PBE+D2 predicts that a free-standing 2D crystal of As2O3 (arsenic(III) oxide) (Fdd2) (2 monolayers) has an ionisation energy of 6.08 eV.

DFT-LDA gives a sheet of rhombohedral graphite (C) (R-3m) (1 layer) (remark: doubtful) a vacuum work function of 4.48 eV. Measurements on C (graphene monolayer, P63/mmc) find a work function of 4.4 eV (monolayer, UPS).

r2SCAN+SOC predicts that the face-centered cubic palladium(111) surface (8.9-Å-thick slab) has a vacuum work function of 5.24 eV. Experiment gives it a work function of 5.67 eV ((111) face, from a review of measurements).

EAM (force field) gives the (001) facet of Ni (nickel) (Fm-3m) (8.7-Å-thick slab) a specific surface energy of 1.57 J/m2. Experiment gives Ni (Fm-3m) a mean surface energy of 1.94 J/m² (at melting point, in vacuum, zero creep).

rVV10 predicts that the point defect Sn_Al in Ge2SbAlTe5 (P3m1) (sublattice concentration 1/4) has an a of 4.280 Å, a mean dopant-site bond length (CN = 6) of 3.096 Å and a relative change in mean atomic volume of 1.453 %.

DFT-LDA gives the (11-20) surface of CrPtTe2 (P-3m1) (8.3 Å film) a density of states within about 0.2 eV of the Fermi energy of 0.696 states/eV per atom and a maximum atom-resolved spin moment of 2.904 Bohr magnetons.

WC predicts that the (110) facet of K2Se3 (potassium triselenide) (Cmc2_1) (12.0-Å-thick slab) has an electron affinity of 3.36 eV.

HSE06@PBE predicts that a sheet of WS2 (P63/mmc) (4 layers) has an electron affinity of 3.74 eV. When WS2 (R3m) is measured, the electron affinity is 3.62 eV (film, 1 layer, inverse photoemission with UPS).

DFT (PBE) predicts that a neutral P vacancy in a sheet of H2P2ZrO6 (33-atom cell) (remark: doubtful) has an ionisation energy of 5.78 eV.

HSE06 hybrid DFT gives the (100) facet of Ga2S3 (gallium sesquisulfide) (Imm2) (7.3-Å-thick slab) a calculated bandgap energy of 3.43 eV. Measurements on bulk Ga2S3 (Cc) find a band gap of 3.2 eV.

DFT (PBE) gives the hcp zinc(0001) surface (P6_3/mmc) (20.9-Å-thick slab) (remark: doubtful: it includes the strain energy of another functional's geometry) a specific surface energy of 0.17 J/m2. As measured, it has a surface energy of 0.575 J/m² (hcp, single crystal, (0001) face, cleavage).

DFT (PBEsol) gives the (110) facet of MgV2O6 (magnesium metavanadate) (C2/m) (13.0-Å-thick slab) a specific surface energy of 0.61 J/m2.

DFT (PBEsol) gives the wurtzite zinc(II) selenide(10-10) surface (3.5-Å-thick slab) a specific surface energy of 0.31 J/m2. As measured, ZnSe (F-43m) has a surface energy of 0.6 J/m² ((110) face, fracture energy, fracture experiments).

DFT (PBE) predicts that the MgSr2B2S6(100) surface (C2/m) (14.5-Å-thick slab) has a calculated Eg^dir of 1.470 eV.

PET-OMAD-S (machine-learned potential) gives the neutral point defect As_Sb (next to 4 Al) in Al6GaAs5Sb2 (Cm) (42-site supercell, all Δμ = 0 relative to the elemental phases) a defect formation enthalpy ΔHf of -0.81 eV.

DFT-LDA gives MgZn3S4 (P-43m) an excess enthalpy over a mechanical mixture of F-43m ZnS and F-43m MgS of 17.76 meV atom⁻¹.

DFT (PBE) predicts that the (11-20) surface of Ti2AlN (P63/mmc) (7.5 Å film) has an average nearest-neighbor distance of 2.205 Å, a geometric slab thickness excluding atomic radii of 5.909 Å and a minimum distance between any two atoms of 1.943 Å.

WC gives Se substituting for Cl (site 2 of 3) in Li5AgCl6 (P-3m1) (1 in 24) a net spin magnetisation per cell of 1 Bohr magnetons and a maximum atom-resolved spin moment of 0.294 Bohr magnetons.

DFT (PBE) gives the (001) surface of Ta2VC3 (Immm) (14.0 Å film) a density of states within about 0.2 eV of the Fermi energy of 0.571 states/eV per atom.

DFT (PBE) gives the neutral point defect In_i in GaIn2N3 (P3m1) (36-site supercell, all Δμ = 0 relative to the elemental phases) a defect formation enthalpy ΔHf of 4.55 eV.

PET-MAD-S 1.6 (machine-learned potential) predicts that the (100) facet of Ag (elemental silver) (C2/m) (8.8-Å-thick slab) has a specific surface energy of 1.10 J/m2. Experimentally, Ag (Fm-3m) has a mean surface energy of 1.14 J/m².

DFT (PBE) gives the (110) surface of WMoN (I41md) (7.5 Å film) a density of states within about 0.2 eV of the Fermi energy of 0.621 states/eV per atom.

DFT (PBE) gives the neutral point defect v_P in cristobalite-like boron phosphate (30 atoms per supercell) a net spin magnetisation per cell of 1 Bohr magnetons and a maximum atom-resolved spin moment of 0.145 Bohr magnetons.

vdW-DF-C09 predicts that Cd substituting for Sc in La2ScAlO6 (R-3) (1 in 4) (remark: doubtful: a missing or small moment may come from starting with too little spin, or none) has a calculated maximum gap around the Fermi energy of 4.336 eV and a calculated E_LUMO − E_HOMO of 0.000 eV.

HSE06@PBE gives the α-cadmium sulphate(100) surface (13.0-Å-thick slab) a calculated Eg^dir of 5.262 eV.

MEAM (force field) gives the (10-10) surface of NiMn (R-3m) (6.3 Å film) a specific surface energy of 1.70 J/m2.

DFT (PBE) predicts that the CrB-type nickel monoboride(100) surface (4.3-Å-thick slab) (remark: doubtful: it includes the strain energy of another functional's geometry) has a specific surface energy of 2.45 J/m2.

AM05 predicts that Nb3Na2KO9 (P3m1) (remark: doubtful: it includes the strain energy of another functional's geometry) has an excess enthalpy over a mechanical mixture of R3m KNbO3 and R3m NaNbO3 of 1.636 meV atom⁻¹.

MACE-MPA-0+D3(BJ) (machine-learned potential) gives the neutral point defect v_Al in AlBN2 (P-4m2) (-1.2% biaxial (001) strain, 64-atom supercell, elemental reference states) a defect formation enthalpy ΔHf of 4.35 eV.

PBE+D3(BJ) gives the point defect Br_S (site 1 of 4) in ZrHf3S8 (C2/m) (Br doping level: 12.5%) (remark: doubtful) a net spin magnetisation per cell of 0.157 Bohr magnetons and a maximum atom-resolved spin moment of 0.046 Bohr magnetons.

DFT (PBE) gives the Ru2PSb(100) surface (Pmn2_1) (6.3-Å-thick slab) a density of states within about 0.2 eV of the Fermi energy of 0.592 states/eV per atom.

r2SCAN meta-GGA predicts that the point defect Ge_Al (next to 3 Ni) in Al4CuNi (P3m1) (sublattice concentration 1/16) has a density of states within about 0.4 eV of the Fermi energy of 0.351 states/eV per atom.